Calculations on Pb2SSe (R-3m) (+1.5% shear strain between [1-100] and [0001]) with revPBE yield a theoretical energy gap of 0.49 eV. In experiments on unstrained PbS0.5Se0.5 (alloy, Fm-3m), the band gap is 0.33 eV (300 K).
With HSE06@PBE, we obtain for ordered ZnSe0.5Te0.5 (P3m1) (at a pressure of 8 GPa) a theoretical energy gap of 1.60 eV. Experimentally, ZnSe0.5Te0.5 (alloy, F-43m) at ambient pressure has a band gap of 2.12 eV.
Calculations on Sr4ZrTi3O12 (Pmmm) with r²SCAN yield a theoretical energy gap of 2.47 eV.
Calculations on Sc3YAl2N6 (Cm) with GGA-PBEsol yield a theoretical energy gap of 2.02 eV.
With PBE+D3(BJ), we obtain for Pt2TeSe3 (P2/m) a theoretical energy gap of 0.00 eV.
Calculations on ordered Cd0.5Zn0.5Te (P3m1) with r²SCAN yield a theoretical energy gap of 1.26 eV.
With AM05, we obtain for InGaP2 (P3m1) a theoretical energy gap of 0.49 eV. When In0.5Ga0.5P (alloy) is measured, the band gap is 1.99 eV (13 K, direct).
With GW (G₀W₀@PBE), we obtain for Li2O (Fm-3m) a theoretical energy gap of 7.26 eV. Experiment gives it a band gap of 8.0 eV (single crystal).
Calculations on Rb4PCl (P-6m2) (at 2 GPa) with GGA-PBEsol yield a theoretical energy gap of 0.41 eV.
With HSE, we obtain for a sheet of Hg2SnBr6 a theoretical energy gap of 2.42 eV.
Calculations on SrIBr (P4/nmm) (at a pressure of 1.5 GPa) with PBE+D3 yield a theoretical energy gap of 3.08 eV. When SrIBr (Pnma) at ambient pressure is measured, the optical gap is 5.7 eV (78 K).
With LDA, we obtain for In2GeSiO7 (Cm) (+0.8% (100) biaxial strain) a theoretical energy gap of 2.29 eV.
With HSE06@PBE, we obtain for BaSnF6 (R-3) (+1.5% (0001) biaxial strain) a theoretical energy gap of 7.66 eV.
Calculations on a sheet of Mg2SiSe6S (-0.75% in-plane biaxial strain) with GGA-PBE (remark: doubtful: the cells may differ in a second way, such as a distortion that only some of them made, so their differences needn't come from the stated change) yield a theoretical energy gap of 0.86 eV.
Calculations on beta-BiPd (+1.5% uniaxial deformation along [100]) with GGA-PBE yield a theoretical energy gap of 0.00 eV. As measured, unstrained BiPd (orthorhombic, Cmc21) has a band gap of 0 eV (a metal, no gap).
With GGA-PBEsol, we obtain for VNbO4 (I-4m2) (spin-paired calculation) a theoretical energy gap of 0.00 eV.